Computed values

Task: estimate the DFT (r2SCAN) result for Cu1 Ga3 La1 [I4mm].
Answer: a-axis lattice constant 4.284 angstrom, c-axis lattice parameter 10.39 angstrom, D_calc 7.171 g/cm^3, average nearest-neighbor distance 2.585 angstrom and shortest interatomic contact 2.413 angstrom
In the lab, it shows a = 4.284, c = 10.448 Å (293 K, diffraction).

Task: estimate the HISS result for β-SeO2.
Answer: calculated largest energy gap near the Fermi level 5.960 eV and calculated energy of the lowest unoccupied state relative to the highest occupied state 5.960 eV

Q: What does HSE12s give for Ca2 La1 Zn3 [P4/mmm]?
A: The calculated bandgap is 0.00 eV.

Q: What does DFT (r2SCAN) give for an Ir substitutional on Sn in O4 Sn1 Sr2 [P4_2/ncm] (sublattice concentration 1/4) (remark: doubtful)?
A: The calculated largest energy gap near the Fermi level is 0.948 eV.
As measured, undoped O4 Sn1 Sr2 (Cmce) has an optical gap of 4.6 eV (roughly, at an unstated temperature, by optical absorption).

Task: estimate the PET-MAD-S 1.6 (machine-learned potential) result for the (10-10) surface of Ti2TaCu6 [P6/mmm] (12.6 Å film).
Answer: surface energy 2.13 J/m²

Task: estimate the r2SCAN+D3(BJ) result for the Ca2 N5 W2(001) surface [C2/m] (11.4 Å thick layer).
Answer: surface energy 1.01 J/m²

Q: What does DFT (r2SCAN) give for a Ge substitutional on Sb in S1 Sb1 Ti2 [R3m] (sublattice concentration 1/16)?
A: The ΔE_sub is 0.02 eV.

Q: What does MS-PBEl give for the Al2 As2 In1 N1(010) surface [Cm] (5.6 Å thick layer)?
A: The conduction band minimum below the vacuum level is 4.24 eV.

Task: estimate the HISS result for the Cu1 O1 S1 Sc1(101) surface [P4/nmm] (6.6 Å thick layer).
Answer: calculated minimum vertical band gap 3.324 eV

Q: What does MACE-MPA-0 (machine-learned potential) give for a neutral Zr-site vacancy (site 3 of 6) in C1 N1 Zr2 [P3m1] (supercell size: 36 atoms, reference: pure elements)?
A: The E_f is 5.50 eV.

Q: What does DFT (r2SCAN) give for the (110) surface of Sc4Zr [I4/m] (10.1 Å film)?
A: The DOS within ~0.2 eV of EF is 1.451 states/eV per atom.

Task: estimate the DFT (LDA) result for the ordered Cd0.5Zn0.5S0.75Se0.25(11-20) surface [R3m] (8.0 Å thick layer) (remark: doubtful: it includes the strain energy of another functional's geometry).
Answer: surface energy 0.58 J/m²

Task: estimate the MACE-MPA-0 (machine-learned potential) result for Ga4TaNb3O16 [C2].
Answer: ΔHf -2.46 eV per atom

Q: What does PET-OMat-S+D3(BJ) (machine-learned potential) give for CaF2 [Fm-3m]?
A: The volume per atom is 13.7 Å³ per atom.
As measured, CaF2 (Fm-3m) has a volume of 13.59 Å³/atom (diffraction).

Task: estimate the DFT-PBEsol result for a neutral Ir-on-Hf antisite defect (site 1 of 3) in Hf6 Ir5 Rh1 [P-1] (supercell size: 24 atoms, reference: pure elements).
Answer: E_f 2.92 eV

Q: What does DFT (r2SCAN) give for Sn substituting for Al in Ni4Cu3Al [Pmm2] (1 in 4)?
A: The a-axis lattice constant is 2.592 angstrom, the b lattice parameter is 8.110 angstrom, the c-axis lattice parameter is 4.320 angstrom, the mean dopant-site bond length (CN = 12) is 2.574 angstrom and the change in cell volume per atom is 2.153 %.

Task: estimate the DFT (LDA) result for the Au1 Nb1 Pt1(001) surface [Cmcm] (4.6 Å thick layer).
Answer: DOS within ~0.2 eV of EF 0.958 states/eV per atom

Task: estimate the hybrid DFT (HSE06) result for the Ag1 Pd2 Ti2(100) surface [P4/mbm] (7.4 Å thick layer).
Answer: electron work function 4.11 eV

Q: What does PET-OMat-S (machine-learned potential) give for Co1 Pt4 [I4/m]?
A: The min. optical phonon freq. at Γ (imag. as negative) is 91.38 cm^-1.

Q: What does DFT (r2SCAN) give for the Ga1 N4 P1 Zn2(100) surface [I-4] (6.7 Å thick layer) (remark: doubtful: the cell's symmetry or starting geometry may have kept it from a lower structure)?
A: The surface energy is 3.05 J/m².

Q: What does DFT (r2SCAN) give for the Cu1 Rh1 Sb2 Sr1(100) surface [P4/nmm] (4.5 Å thick layer)?
A: The average nearest-neighbor distance is 2.679 angstrom, the extent of the slab's atomic coordinates along the surface normal is 3.374 angstrom and the shortest interatomic contact is 2.564 angstrom.

Q: What does OFR2 give for the Co1 V10(110) surface [C2/m] (7.7 Å thick layer)?
A: The DOS within ~0.2 eV of EF is 1.246 states/eV per atom.

Q: What does DFT (r2SCAN) give for the Ge2 Ni1 Sr1(100) surface [Cmmm] (10.3 Å thick layer)?
A: The DOS within ~0.2 eV of EF is 0.527 states/eV per atom.

Task: estimate the DFT (LDA) result for a neutral Sn-on-Ge antisite defect in ordered SnGe1.5Si0.5N4 [R3m] (supercell size: 28 atoms, reference: pure elements).
Answer: E_f 1.11 eV

Task: estimate the vdW-DF2 result for the (110) surface of Ir2CoPt [P4mm] (7.6 Å film).
Answer: electron work function 5.72 eV

Q: What does DFT (r2SCAN) give for a neutral Hf-site vacancy (6-fold site) in Ga2 Hf5 Ir1 [Fmmm] (supercell size: 32 atoms, reference: pure elements)?
A: The E_f is 2.61 eV.

Task: estimate the DFT (r2SCAN) result for NbPtB [Cmcm].
Answer: DOS within ~0.4 eV of EF 0.379 states/eV per atom

Q: What does mBJ give for a Te substitutional on Se (next to 2 Cd and 4 Mg) in Cd4 Mg2 S3 Se3 [P2/m] (sublattice concentration 1/6)?
A: The calculated largest energy gap near the Fermi level is 1.036 eV and the calculated energy of the lowest unoccupied state relative to the highest occupied state is 1.036 eV.

Task: estimate the BEEF-vdW result for Na1 Rh1 S2 [P-3m1].
Answer: volume per atom 18.2 Å³ per atom

Task: estimate the r2SCAN+SOC result for the Pt2 Sn1(100) surface [I4/mmm] (7.8 Å thick layer).
Answer: DOS within ~0.2 eV of EF 0.557 states/eV per atom

Task: estimate the DFT (r2SCAN) result for a neutral Ag-on-Sr antisite defect in Ag1 Au1 O4 Sr2 [C2/m] (simulation box of 24 atoms).
Answer: average outward movement of the atoms coordinating the defect site -0.010 angstrom and max. displacement of host atoms 0.126 angstrom

Q: What does hybrid DFT (HSE06) give for the (11-20) surface of Mo2CoNi2Si4 [P-3m1] (5.6 Å film)?
A: The DOS within ~0.2 eV of EF is 0.344 states/eV per atom.